Within PW91, the (1 0 0) face of TiIrSi2 (Pmn21, No. 31) (5.9-Å-thick slab) is found to have a work function of 4.49 eV.
A sheet of CdGeSe3 (R3m) (2 layers) was studied in rVV10 (remark: doubtful), where its work function equals 6.37 eV.
The (1 0 0) face of CoB (cobalt monoboride) (Pnma, No. 62) (5.1-Å-thick slab) was studied in PBEsol, where its work function equals 4.43 eV.
Within PBEsol, the (1 1 0) face of TaReSi4 (C2/m, No. 12) (9.0-Å-thick slab) is found to have a work function of 4.93 eV.
Within r²SCAN+rVV10, a two-dimensional crystal of WTe2 (tungsten(IV) telluride) (Pmn21, No. 31) (1L) is found to have a work function of 4.64 eV. When WTe2 (Pmn21) is measured, the work function is 4.9 eV ((001) face, laser ARPES).
Within PBEsol, the (0 1 0) face of ScNbGa2Sb2 (Amm2, No. 38) (3.9-Å-thick slab) is found to have a work function of 4.35 eV.
The (10-10) surface of HfZr2CN2 (P-3m1) (5.6 Å film) was studied in r²SCAN, where its work function equals 3.55 eV.
Within PBEsol, an As substitutional on Se (As_Se) (next to 2 Nb and 1 W) in a sheet of NbWS2Se2 (biaxial strain ε_∥ = +1.6%, As doping level 25%) (remark: doubtful) is found to have a work function of 5.62 eV.
The (11-20) surface of WC-type MoN (P-6m2) (4.3 Å film) was studied in PBE, where its work function equals 4.08 eV. Experimentally, MoN (phase not stated) has a work function of 5.33 eV (capacitor top electrode material).
A (0001)-oriented film of Cu (copper) (ca. 13 Å thick) was studied in PBE, where its work function equals 4.77 eV.
Within RPBE, the (1 0 0) face of VNbO4 (I-4m2, No. 119) (5.8-Å-thick slab) is found to have a work function of 3.80 eV.
Within PBE, the (10-10) face of Ta2ZrN3 (P-62m, No. 189) (9.2-Å-thick slab) is found to have a work function of 4.78 eV.
Within r²SCAN, the (1 1 0) face of bcc elemental tantalum (14.1-Å-thick slab) is found to have a work function of 4.83 eV. Measurements on it find a work function of 4.8 eV (single crystal, (110) face, linear temperature fit extrapolated to 0 K, thermionic emission).
Within PBE, the (11-20) face of WC-type niobium(III) nitride (5.9-Å-thick slab) is found to have a work function of 4.00 eV. Experimentally, NbN (phase not stated) has a work function of 3.92 eV.
The (100) surface of NbTiO4 (Cmmm) (13.4 Å film) was studied in PBEsol, where its work function equals 4.76 eV.
Within LDA, the (1 0 0) face of SrPd2Ge2 (I4/mmm, No. 139) (8.7-Å-thick slab) is found to have a work function of 4.10 eV.
Within PBE+D3(BJ), a sheet of TiSnS3Se (Pm) (1 layer) (remark: doubtful) is found to have a work function of 5.94 eV.
An O substitutional on N (O_N) in a sheet of BN (boron nitride) (on 1 of 16 sublattice sites) was studied in HSE06 (remark: doubtful: the run may have ended in a false, metastable or unconverged electronic or spin state), where its work function equals 1.58 eV.
Within PBE+D3(BJ), a sheet of Hf2VS6 (C2/m) (2 layers) is found to have a work function of 5.91 eV.
Within PBEsol, a sheet of Hf3SnSe8 (P-3m1) (2 layers) is found to have a work function of 5.74 eV.
The (1 0 0) face of YScAlN3 (C2/m, No. 12) (4.8-Å-thick slab) was studied in LDA, where its work function equals 3.48 eV.
Within PBEsol, the (010) surface of Hf4CN (Cmmm) (7.5 Å film) is found to have a work function of 3.47 eV.
The (0 1 0) face of Ge2Sb2Te5 (GST225) (Cm, No. 8) (9.0-Å-thick slab) was studied in PBEsol, where its work function equals 4.66 eV. Experimentally, Ge2Sb2Te5 (metastable rock salt, Fm-3m) has a work function of 5.1 eV (film, (111) face, laser photoemission).
The (1 0 0) face of Sn2SeTe (C2/m, No. 12) (21.3-Å-thick slab) was studied in PBEsol, where its work function equals 4.00 eV.
A (110) film of Sn (about 10 Å thick, with Ge for the outermost Sn) was studied in PBE, where its work function equals 4.45 eV.
The (11-20) face of TiAlN2 (P3m1, No. 156) (9.5-Å-thick slab) was studied in LDA, where its work function equals 3.40 eV.
Within PBE, the (010) surface of W2MoGeSi5 (Cm) (6.8 Å film) is found to have a work function of 4.29 eV.
The (1 0 0) face of Ni2CuSn (Ama2, No. 40) (4.2-Å-thick slab) was studied in PBEsol, where its work function equals 4.66 eV.
The (1 1 0) face of MnCoAl2 (P4/mmm, No. 123) (7.9-Å-thick slab) was studied in r²SCAN (remark: doubtful), where its work function equals 4.70 eV.
Within PBE, the (1 1 0) face of Li2PdGa (F-43m, No. 216) (8.5-Å-thick slab) is found to have a work function of 3.59 eV.
Within PBEsol, the (110) surface of HfTa2C3 (I4/mmm) (6.7 Å film) is found to have a work function of 3.34 eV.
Within r²SCAN, the (10-10) face of HfMnGe (P-62m, No. 189) (11.3-Å-thick slab) (remark: doubtful) is found to have a work function of 3.66 eV.